{"compound": "Y₂ScIrGa₃Sn₂", "space_group": "#38", "method": "r2SCAN meta-GGA", "unit-cell parameter a [angstrom]": 4.251, "unit-cell edge length b [angstrom]": 12.19, "c lattice constant [angstrom]": 7.303, "density ρ [g/cm^3]": 7.559, "average nearest-neighbor distance [angstrom]": 2.747}
{"compound": "C₂H₆Cl₅SeTa", "space_group": "#36", "system": "biaxial ε∥ = -1%, (001) plane", "method": "HSE06+D3", "unit-cell parameter a [angstrom]": 8.087, "unit-cell edge length b [angstrom]": 11.98, "c lattice constant [angstrom]": 11.06, "density ρ [g/cm^3]": 2.897, "average nearest-neighbor distance [angstrom]": 1.632, "shortest Cl–neighbor distance in the first coordination shell [angstrom]": 2.287}
{"compound": "Lu2AlNbO7", "space_group": "Cm", "system": "+1.6% biaxial strain in the (001) plane", "method": "r2SCAN meta-GGA", "unit-cell parameter a [angstrom]": 6.773, "unit-cell edge length b [angstrom]": 9.317, "c lattice constant [angstrom]": 5.115, "density ρ [g/cm^3]": 6.106, "average nearest-neighbor distance [angstrom]": 1.883, "shortest Al–neighbor distance in the first coordination shell [angstrom]": 1.781}
{"compound": "C₄H₈N₁₀O₈", "space_group": "#2", "system": "biaxial ε∥ = -1.5%, (001) plane", "method": "r2SCAN+D3(BJ)", "unit-cell parameter a [angstrom]": 5.672, "unit-cell edge length b [angstrom]": 7.183, "c lattice constant [angstrom]": 8.340, "density ρ [g/cm^3]": 1.927, "average nearest-neighbor distance [angstrom]": 1.197, "shortest H–neighbor distance in the first coordination shell [angstrom]": 1.021, "lab value": "C4H8N10O8 (P-1): a = 5.769, b = 7.321, c = 8.406 Å (single crystal, 296 K, single-crystal X-ray diffraction, on the paper's own axes)"}